Formula & Functional & Elastic constant C33 [GPa] & Elastic constant C44 [GPa] & Elastic constant C66 [GPa] & lab value \\
\hline
2H-tin(IV) sulfide & rVV10 & 33.3 & 10.2 & 41.2 & C33 39 GPa (2H (also labelled 1T), trigonal berndtite, single crystal, 295 K, rho*v_L^2 from time-domain Brillouin scattering velocity) \\